Calculated properties

Task: estimate the perturbation theory (r2SCAN) result for GaAsSe [R-3m] (temperature: 600, bands: hse06, carriers: electrons, doping: 19).
Answer: electronic permittivity, as AMSET was given it 8.5

Q: What does r2SCAN+rVV10 give for the (213) surface of ScMgAl2 [I4/mmm]?
A: The work function is 3.76 eV.

Q: What does r2SCAN give for K2GeH2 [P-1]?
A: The width of the clear window above the lowest plasmon is 1.78 eV, the width of the hyperbolic range of photon energy is 0.00 eV, the chroma C* is 5, the lightness L* is 46, the redness a* is -3 and the yellowness b* is 4.

Task: estimate the HSE06+D3 result for Sn2SbS2I3 [Cmc21].
Answer: magnetic moment 0.00 μB/atom

Q: What does r2SCAN give for LiTlS [P4/nmm]?
A: The magnetic moment is 0.00 μB/atom.

Task: estimate the r2SCAN result for CuAuAl2Te4 [I-42m].
Answer: electronic permittivity by r2SCAN 9.37

Q: What does r2SCAN give for the (010) surface of Zn2TiSnN4 [Pmn21]?
A: The ionization potential is 5.82 eV.

Q: What does r2SCAN+rVV10 give for SnAs [P63/mmc] (temperature: 300) (remark: without scattering by electrons)?
A: The lattice thermal conductivity in its best direction at 300 K by the Boltzmann equation in r2SCAN is 22.47 W/(m K), the mean lattice thermal conductivity with one isotope of each element at 300 K by the Boltzmann equation in r2SCAN is 16.79 W/(m K), the lattice thermal conductivity along a at 300 K by the Boltzmann equation in r2SCAN is 22.47 W/(m K), the lattice thermal conductivity along b at 300 K by the Boltzmann equation in r2SCAN is 22.47 W/(m K) and the lattice thermal conductivity along c at 300 K by the Boltzmann equation in r2SCAN is 2.46 W/(m K).

Q: What does linear response in LDA give for CaNiBN [P4/nmm]?
A: The largest Stoner factor is 0.40.

Task: estimate the LDA result for Al3B4 [R-3m].
Answer: shear modulus 102 GPa and Young's modulus 254 GPa

Task: estimate the HSE06+D3 result for zincblende BP [F-43m].
Answer: volume 11.3 Å³/atom
Measurements on it find a volume of 11.68 Å³/atom (diffraction).

Q: What does Boltzmann equation in r2SCAN+rVV10 give for PbSnTe2 [R-3m]?
A: The share of the lattice thermal conductivity that is tunnelling between modes at 300 K by the Boltzmann equation in r2SCAN is 21.00 %, the ratio of the best direction's lattice thermal conductivity to the worst's at 300 K by the Boltzmann equation in r2SCAN is 1.03, the lattice thermal conductivity in its worst direction at 300 K by the Boltzmann equation in r2SCAN is 1.11 W/(m K), the mean width of the phonons, as a share of their frequency, at 300 K by the Boltzmann equation in r2SCAN is 6.50 % and the mean lattice thermal conductivity at 300 K by the Boltzmann equation in r2SCAN is 1.14 W/(m K).
Experiment gives Pb0.5Sn0.5Te (alloy, Fm-3m) a thermal conductivity of 0.77 W/(m K) (295 K, less the electrons' part).

Task: estimate the Boltzmann equation in r2SCAN result for Cs4ZnSnSb2Te2 [Pccm] (temperature: 300).
Answer: mean lattice thermal conductivity in r2SCAN at 300 K 0.54 W/(m K), lattice thermal conductivity in its worst direction at 300 K by the Boltzmann equation in r2SCAN 0.32 W/(m K), ratio of the best direction's lattice thermal conductivity to the worst's at 300 K by the Boltzmann equation in r2SCAN 2.83, mean width of the phonons, as a share of their frequency, at 300 K by the Boltzmann equation in r2SCAN 3.84 % and share of the lattice thermal conductivity that is tunnelling between modes at 300 K by the Boltzmann equation in r2SCAN 13.65 %

Q: What does spin-polarised G0W0 from r2SCAN give for MnFe2TiO6 [R3] (start: r²SCAN)?
A: The margin from the conduction edge up to the lowest empty d level by G0W0 from r2SCAN is 0.00 eV.

Q: What does r2SCAN give for Hf4Si3AsTe4 [P21/m]?
A: The formation energy is -0.82 eV/atom.

Q: What does r2SCAN give for AlSiCN [P3m1]?
A: The formation energy is -0.93 eV/atom.

Q: What does r2SCAN give for KLiLaTaO5 [P4/nmm]?
A: The density is 5.76 g/cm³, the energy above competing phases is -1 meV/atom and the cohesive energy is 6.20 eV/atom.

Q: What does r2SCAN, with independent particles give for Hf5Ge3C [P63/mcm] (gap: HSE06)?
A: The thickness for an optical density of 3 at 193 nm is 42 nm, the film's refractive index n at 193 nm is 1.96 and the film's extinction coefficient k at 193 nm is 2.49.

Q: What does r2SCAN, from the elastic constants give for Cs6ZnTl6Ge6 [R-3]?
A: The longitudinal sound speed of a polycrystal is 1.59 km/s, the shear sound speed of a polycrystal is 0.86 km/s and the Debye temperature from the elastic constants is 77 K.

Task: estimate the r2SCAN result for the (110) surface of pyrochlore Lu2Ti2O7 [Fd-3m].
Answer: surface energy 1.34 J/m2

Q: What does Boltzmann equation in r2SCAN+rVV10 give for Cu3TiTe3I [R3m] (temperature: 300)?
A: The mean lattice thermal conductivity at 300 K by the Boltzmann equation in r2SCAN is 3.26 W/(m K), the lattice thermal conductivity in its worst direction at 300 K by the Boltzmann equation in r2SCAN is 3.03 W/(m K), the ratio of the best direction's lattice thermal conductivity to the worst's at 300 K by the Boltzmann equation in r2SCAN is 1.23, the mean width of the phonons, as a share of their frequency, at 300 K by the Boltzmann equation in r2SCAN is 1.85 % and the share of the lattice thermal conductivity that is tunnelling between modes at 300 K by the Boltzmann equation in r2SCAN is 1.52 %.

Task: estimate the r2SCAN result for Sc2HfB6 [R-3m].
Answer: volume 10.0 Å³/atom

Q: What does HSE06 give for CsRbAl6Ge2Sb4 [C2/c]?
A: The theoretical band gap is 0.38 eV.

Q: What does r2SCAN give for AgZnGaS3 [Cm]?
A: The volume is 20.9 Å³/atom.